IrGe [#198]; HSE06 hybrid DFT; theoretical VBM–CBM gap 0.00 eV; vs experiment: IrGe (B13, MnP type, Pnma): band gap = 0 eV (a metal, no gap)
AgAuN4Te2 [#2], uniaxial [010] strain of -0.75%; r²SCAN+D3(BJ); theoretical VBM–CBM gap 0.53 eV
Hf3TiCN3 [#47]; HSEsol; theoretical VBM–CBM gap 0.00 eV
10H-SiC [#156], uniaxial [0001] strain of -1%; HSE06 hybrid DFT; theoretical VBM–CBM gap 2.90 eV; vs experiment: unstrained SiC (phase not stated): band gap = 3.0 eV (298 K)
zinc-blende CdSe, uniaxial [110] strain of +1%; r2SCAN meta-GGA; theoretical VBM–CBM gap 0.99 eV; vs experiment: unstrained CdSe (zincblende, F-43m): band gap = 1.7 eV (300 K)
SrO2 [#63], uniaxial [001] strain of +1.5%; HSE06 hybrid DFT; theoretical VBM–CBM gap 4.41 eV
ordered Ga0.5Al0.5As [#25]; DD-r²SCANH; theoretical VBM–CBM gap 2.15 eV
InGa5Bi6 [#156], pressure: 8 GPa; HSE06 hybrid DFT; theoretical VBM–CBM gap 0.00 eV
CdO [#160], uniaxial [0001] strain of +2%; B3LYP+SOC; theoretical VBM–CBM gap 1.33 eV; vs experiment: unstrained CdO (Fm-3m): optical gap = 2.2 eV
CdY2O4 [#63]; HSE06 hybrid DFT; theoretical VBM–CBM gap 4.34 eV
AgCuAl2 [#139]; HISS; theoretical VBM–CBM gap 0.00 eV
LaYPt2 [#38]; r²SCAN+SOC; theoretical VBM–CBM gap 0.00 eV
Ti3VC2As2 [#156]; HSE06 hybrid DFT; theoretical VBM–CBM gap 0.00 eV
tetradymite-type Sb2SeTe2; r²SCAN+D3(BJ); theoretical VBM–CBM gap 0.19 eV; vs experiment: band gap = 0.34 eV (296 K, optical transmission)
Ca4TaSbN6 [#5]; evGW@r²SCAN; theoretical VBM–CBM gap 2.89 eV
Fr6H2BrCl3 [#8], (100)-plane biaxial strain: +3%; DFT-LDA; theoretical VBM–CBM gap 2.28 eV